Calculated properties

Compound, Symmetry, System, Functional, Remark, Result, observed
CaMnAs, #129, at 4.5 GPa, DFT-r2SCAN, doubtful, bulk modulus B0 79 GPa, -
SiP2O6F2, #147, -0.75% biaxial strain in the (0001) plane, HLE16, -, calculated band gap Eg 7.3 eV, -
CsKGe2Bi2, P3m1, -, DFT-PBEsol, -, single-crystal elastic constant C44 13.87 GPa; Poisson's ratio νH in the Hill approximation 0.261; longitudinal wave speed cL in a polycrystal 2.753 km s⁻¹; aggregate shear-wave velocity VS 1.566 km s⁻¹; Debye temperature from elastic constants 157.9 K, -
Mn4Co5, #139, +2.4% uniaxial strain along [100], DFT-PBEsol, -, calculated band gap Eg 0.0 eV, -
Cu3VS3Te, #160, -, DFT-PBEsol, -, bulk modulus B0 47 GPa, -
ordered Rb0.5K0.5PbAs, #156, -, DFT-PBEsol, -, electron band mass 0.56 m_0, -
SrTiV2O8, #164, started as P-3, DFT (LDA), doubtful: it includes the strain energy of another functional's geometry, ΔE (vs. P-3m1 phase) 0.01 meV/atom, -
SiH4, C2/c, at 2 GPa, r2SCAN+D3(BJ), -, median optical transition energy 8.886 eV, -
Pb3SrTa2O9, #164, -, DFT-PBEsol, -, mean atomic volume 16 Å3/atom, -
Cd2SnO4, #70, -, r2SCAN+D3(BJ), -, orientationally averaged effective hole mass (harmonic average) 2.762 m_0, -
LaIr2SnSi, I4mm, -, PET-OMat-S (machine-learned potential), -, formation enthalpy -0.8 eV per atom, -
Fe2PdNi5, Pmmm, -, EAM (force field), -, GH 58.14 GPa; E_VRH 154.6 GPa; Poisson's ratio νH in the Hill approximation 0.330; longitudinal wave speed cL in a polycrystal 5.010 km s⁻¹; aggregate shear-wave velocity VS 2.527 km s⁻¹; Debye temperature from elastic constants 371.9 K, -
CaCoNiSi2, #131, -, DFT-PBEsol, -, bulk modulus B0 119 GPa, -
Ta3Cu2, #139, -, MACE-MPA-0 (machine-learned potential), -, single-crystal elastic constant C44 60.32 GPa; Poisson's ratio νH in the Hill approximation 0.371; longitudinal wave speed cL in a polycrystal 4.447 km s⁻¹; aggregate shear-wave velocity VS 2.010 km s⁻¹; Debye temperature from elastic constants 268.5 K, -
ordered WTe1.75S0.25, #6, +1.5% biaxial strain in the (001) plane, HSEsol, -, calculated band gap Eg 0.0 eV, -
NbSn, #139, -, DFT-PBEsol, -, mean atomic volume 22 Å3/atom, -
AlAgF6, #148, -, SevenNet-0 (machine-learned potential), -, lowest optical-branch frequency at the BZ center (negative for an imaginary mode) 103.1 cm⁻¹, -
C5H5ClIN, #11, "-2.25% uniaxial strain along [001], other dimensions held", r2SCAN+D3(BJ), doubtful, electron band mass 2.54 m_0, -
La2Y3ScSe9, #156, -, MS1, doubtful, electron band mass 0.79 m_0, -
D019 Ti3Sn, -, -2% biaxial strain in the (0001) plane, DFT-PBEsol, -, mean atomic volume 17 Å3/atom, -
MgCu2SiS2TeSe, #9, -, DFT-r2SCAN, -, unit-cell edge length a 10.84 Å; b lattice parameter 7.881 Å; length of lattice vector c 8.161 Å; mass density 4.290 g/cm³; average nearest-neighbor distance ⟨dNN⟩ 2.312 Å; β angle of the conventional unit cell 90.40 °, -
chalcopyrite CuInSe2, -, +3.6% shear strain between [001] and [100], DFT-r2SCAN, -, strain-induced change in total energy 3.304 meV/atom; shear stress σs 1.196 GPa, -
MnS, P42/mnm, at 10 GPa, DFT-r2SCAN, -, largest local spin magnetic moment μ_spin 3.426 Bohr magnetons, "MnS (α, Fm-3m) at ambient pressure: ordered moment 5 μB (for Mn, low temperature, neutron diffraction)"
Ga2Al4N3As3, #156, "+1.6% uniaxial strain along [1-100], other dimensions held", DFT-PBEsol, -, calculated band gap Eg 0.0 eV, -
Nb3CN2, #71, +1.5% shear strain between [010] and [001], DFT-PBEsol, -, density of states N(E) averaged over approximately EF ± 0.2 eV 0.423 states/eV per atom; strain-induced change in total energy 0.991 meV/atom; shear stress σs 1.869 GPa, -
YO2, #12, -, MACE-MPA-0 (machine-learned potential), -, formation enthalpy -3.1 eV per atom, -
fluorite-type PtSn2, Fm-3m, -0.75% biaxial strain in the (111) plane, MS1, -, mean atomic volume 22 Å3/atom, unstrained PtSn2 (Fm-3m): volume 22.25 Å³/atom (diffraction)
TiWMo2Si2Ge6, #44, -, MACE-MPA-0 (machine-learned potential), -, GH 117.9 GPa; E_VRH 282.9 GPa; Poisson's ratio νH in the Hill approximation 0.200; longitudinal wave speed cL in a polycrystal 6.106 km s⁻¹; aggregate shear-wave velocity VS 3.740 km s⁻¹; Debye temperature from elastic constants 498.1 K, -
Cs2InBr5, #123, on the lattice of Cs2InCl5, DFT-PBEsol, doubtful, orientationally averaged effective hole mass (harmonic average) 0.901 m_0, -
POFCl2, P21/c, -, r2SCAN+D3(BJ), -, mean atomic volume 21 Å3/atom, -
MnNiGe4, #123, -, DFT-PBEsol, -, magnetic moment per atom 0.1 Bohr magnetons per atom, -
BaMgAu, #189, -, DFT-HSE06, doubtful: it includes the strain energy of another functional's geometry, formation enthalpy -0.5 eV per atom, -